{"compound": "15R-carborundum", "space_group": "R3m", "system": "-1.6% axial strain in the [11-20] direction", "method": "non-SCC DFTB (tight binding)", "mean atomic volume [A^3/atom]": 10.4, "observed": "unstrained SiC (P3m1): volume = 10.33 Å³/atom (diffraction)"}
{"compound": "diyttrium triselenide", "space_group": "R-3m", "method": "HSE06+D3", "mean atomic volume [A^3/atom]": 28.7}
{"compound": "BeCu2GeSe4", "space_group": "I-42m", "method": "BLYP", "mean atomic volume [A^3/atom]": 22.4}
{"compound": "ordered Sr0.5Ca0.5Al", "space_group": "Amm2", "method": "DFT (LDA)", "mean atomic volume [A^3/atom]": 27.4}
{"compound": "ScInWO6", "space_group": "P-31c", "method": "r²SCAN+D3(BJ)-ATM", "mean atomic volume [A^3/atom]": 11.9}
{"compound": "Na2HgTe", "space_group": "Fm-3m", "method": "DFT-HSE06", "mean atomic volume [A^3/atom]": 27.9}
{"compound": "pyrochlore lutetium dititanate", "system": "-0.5% axial strain in the [001] direction", "method": "DFT-r2SCAN", "mean atomic volume [A^3/atom]": 11.3}
{"compound": "Nb5Ga", "space_group": "P2/m", "system": "+0.75% axial strain in the [100] direction", "method": "DFT-HSE06", "mean atomic volume [A^3/atom]": 17.4}
{"compound": "BeHg3S4", "space_group": "I-42m", "system": "-0.5% biaxial strain in the (001) plane", "method": "DFT-PBEsol", "mean atomic volume [A^3/atom]": 21.8}
{"compound": "La3SnN", "space_group": "Imm2", "method": "DFT-r2SCAN", "mean atomic volume [A^3/atom]": 28.8}
{"compound": "AgCuIn2Te4", "space_group": "I-42m", "system": "under biaxial strain of +1% in the (001) plane", "method": "N12", "mean atomic volume [A^3/atom]": 31.9}
{"compound": "MgPb2Br5Cl", "space_group": "Cm", "method": "DFT-r2SCAN", "mean atomic volume [A^3/atom]": 31.5}
{"compound": "TaTiMo2", "space_group": "Cmmm", "method": "DFT-r2SCAN", "mean atomic volume [A^3/atom]": 16.3}
{"compound": "Cs2AgAuTe2", "space_group": "P-6m2", "method": "DFT-r2SCAN", "mean atomic volume [A^3/atom]": 37.3}
{"compound": "Sr2PdLiN", "space_group": "P4/mmm", "method": "MS-B86bl", "mean atomic volume [A^3/atom]": 22.3}
{"compound": "FrCs3Cl4", "space_group": "Cmmm", "method": "N12", "mean atomic volume [A^3/atom]": 43.7}
{"compound": "ZrV2NbN4", "space_group": "P4/mmm", "method": "DFT-r2SCAN", "remark": "not the ground state", "mean atomic volume [A^3/atom]": 10.5}
{"compound": "KCuS", "space_group": "Cmcm", "method": "DFT-HSE06", "mean atomic volume [A^3/atom]": 22.0}
{"compound": "Cu4Sb", "space_group": "I4/m", "method": "DFT-PBEsol", "mean atomic volume [A^3/atom]": 13.5}
{"compound": "ordered Mg0.5Zn0.5O", "space_group": "I4_1/amd", "method": "DFT-PBEsol", "mean atomic volume [A^3/atom]": 9.5}
{"compound": "Sr2CuAl", "space_group": "R3m", "method": "HISS+SOC", "mean atomic volume [A^3/atom]": 35.4}
{"compound": "Co4RuWSi4", "space_group": "Cmmm", "method": "mBEEF", "mean atomic volume [A^3/atom]": 11.9}
{"compound": "Sr4Cd", "space_group": "Pm-3m", "method": "MS2", "mean atomic volume [A^3/atom]": 53.1}
{"compound": "InSb2O4Br", "space_group": "P4/mmm", "method": "DFT-r2SCAN", "mean atomic volume [A^3/atom]": 15.8}